formula & symmetry & theory & volume per atom [Å^3/atom] & experiment \\
\hline
As1 Br5 Ca4 & C2/m, No. 12 & r2SCAN+rVV10 & 30.5 & - \\
PtAu14Sn & Amm2 & DFT (r2SCAN) & 17.6 & - \\
C$_{12}$H$_{8}$Cl$_{2}$FeN$_{4}$ & P2$_{1}$/c, No. 14 & r2SCAN+rVV10 & 11.4 & - \\
CoPt & Cm & DFT (r2SCAN) & 13.3 & CoPt (P4/mmm): volume = 13.34 Å³/atom (diffraction) \\